Computed values

PET-OMAD-S (machine-learned potential) predicts that TiIrSi2 [Pmc21, orthorhombic] has a volume of 14 Å³/atom. GGA-PBEsol predicts that In4Sb3N [P-43m, cubic] has a volume of 29 Å³/atom. MACE-MPA-0 (machine-learned potential) predicts that YNi5 [P6/mmm] has a volume of 14 Å³/atom. In the lab, it shows a volume of 13.65 Å³/atom (diffraction). SevenNet-l3i5 (machine-learned potential) gives AgCuNiSn [Pmn21, orthorhombic] a volume of 16 Å³/atom. GGA-PBEsol predicts that Y2ScAlO6 [R3, rhombohedral] has a volume of 12 Å³/atom. PET-OMat-S (machine-learned potential) gives TiSiC2 [P3m1, trigonal] a volume of 12 Å³/atom. SevenNet-l3i5+D3(BJ) (machine-learned potential) predicts that Mg2BrCl3 [C2/m, monoclinic] has a volume of 24 Å³/atom. GGA-PBEsol gives InGa2Al2N5 [Cm, monoclinic] a volume of 12 Å³/atom.